Computed values

HISS run on WP2 (Cmc21) finished: calculated VBM–CBM gap = 0.00 eV [lab value: band gap 0 eV (a metal, no gap)]
AM05 run on Pb4SiGe3 (P3m1), -2.25% biaxial strain in the (10-10) plane, other dimensions held finished: calculated VBM–CBM gap = 0.00 eV
HSE06 hybrid DFT run on Cs2Al2SeS3 (Pm, #6) finished: calculated VBM–CBM gap = 4.10 eV
TM run on Ta8SiGe3 (P422, #89) finished: calculated VBM–CBM gap = 0.00 eV
HSE06 hybrid DFT run on BaLa2Cd (P4mm) finished: calculated VBM–CBM gap = 0.00 eV
HLE17 run on B2PSb (R3m, #160), (11-20) plane strained biaxially by +4.5% finished: calculated VBM–CBM gap = 0.63 eV
HISS run on In3Ga2AlP6 (P-4m2, #115) finished: calculated VBM–CBM gap = 2.44 eV
HSE06+D3(BJ) run on SO2 (Aea2, #41) finished: calculated VBM–CBM gap = 4.33 eV
vdW-DF3-opt2 run on Rb2MgC2O6 (R-3m, #166) finished: calculated VBM–CBM gap = 4.22 eV
DFT (PBEsol) run on Ga3AlP2Sb2 (Amm2, #38), in the unit cell of Ga3AlP2As2 finished: calculated VBM–CBM gap = 0.30 eV
DD-PBE0+SOC run on Bi2WO6 (Aea2), at 6 GPa finished: calculated VBM–CBM gap = 2.98 eV
HSE06+D3(BJ) run on rhombohedral Sb2Te3 (R-3m) finished: calculated VBM–CBM gap = 0.19 eV [lab value: band gap 0.3 eV (rhombohedral)]
DFT (PBEsol) run on K2ZnSnTe4 (I-42m) finished: calculated VBM–CBM gap = 0.48 eV
DFT-LDA run on GaAl2PSb2 (P3m1, #156), +3.6% biaxial strain in (0001), no Poisson relaxation finished: calculated VBM–CBM gap = 0.00 eV
HSE06+D3(BJ) run on Ga2SeS (R3m, #160), +1% [1-100] uniaxial strain finished: calculated VBM–CBM gap = 1.79 eV
HSE12+SOC run on Ba4SnP (P4/mmm), on the lattice of Sr4SnP finished: calculated VBM–CBM gap = 0.00 eV
HSE06 hybrid DFT run on Ba2SrO3 (Immm, #71), +3% [010] uniaxial strain finished: calculated VBM–CBM gap = 3.75 eV
HSE06+D3(BJ) run on MgAu2F8 (C2/m, #12), (001) plane strained biaxially by -3% finished: calculated VBM–CBM gap = 4.05 eV
r2SCAN meta-GGA run on In2AlN3 (P-3m1, #164), under 9 GPa finished: calculated VBM–CBM gap = 1.99 eV
optB86b-vdW run on Ni2Ga2Al (P-3m1), -1% biaxial strain in the (0001) plane finished: calculated VBM–CBM gap = 0.00 eV
HSE06 hybrid DFT run on Li3Zr3PdPt2Ga3 (Imm2, #44) finished: calculated VBM–CBM gap = 1.45 eV
HISS run on PdCu3 (R-3m, #166) finished: calculated VBM–CBM gap = 0.00 eV [lab value: PdCu3 (Fm-3m): band gap 0 eV (a metal, no gap)]
HSE06+D3 run on MgOCl (C2/m, #12) finished: calculated VBM–CBM gap = 4.86 eV
DFT (PBEsol) run on Ba4Se3Te (Pmmm, #47) finished: calculated VBM–CBM gap = 1.64 eV
PBEsol+DMFT run on Hf3TiCN3 (P4/mmm, #123) finished: calculated VBM–CBM gap = 0.00 eV
HSE06 hybrid DFT run on TiMoCN (I-4m2, #119), in the unit cell of TiNbCN finished: calculated VBM–CBM gap = 0.00 eV
HSE06 hybrid DFT run on Ni3In2Se2 (R-3m, #166), under 16 GPa finished: calculated VBM–CBM gap = 0.00 eV
HSE06 hybrid DFT run on Mg2AuCu (P4/mmm, #123) finished: calculated VBM–CBM gap = 0.00 eV
HSEsol run on Co2CuAl (Fm-3m, #225), in the unit cell of Rh2CuAl finished: calculated VBM–CBM gap = 0.00 eV
DFT-LDA run on α-SnS (Pnma), +2% biaxial strain in the (100) plane, other dimensions held finished: calculated VBM–CBM gap = 0.85 eV [lab value: unstrained SnS (alpha-SnS, orthorhombic Pnma): band gap 1.05 eV]
HSE06+D3 run on ZrTiS4Br4 (C2, #5) finished: calculated VBM–CBM gap = 2.14 eV
HSE06 hybrid DFT run on Sb2SiO5 (Cmc2_1, #36) finished: calculated VBM–CBM gap = 3.83 eV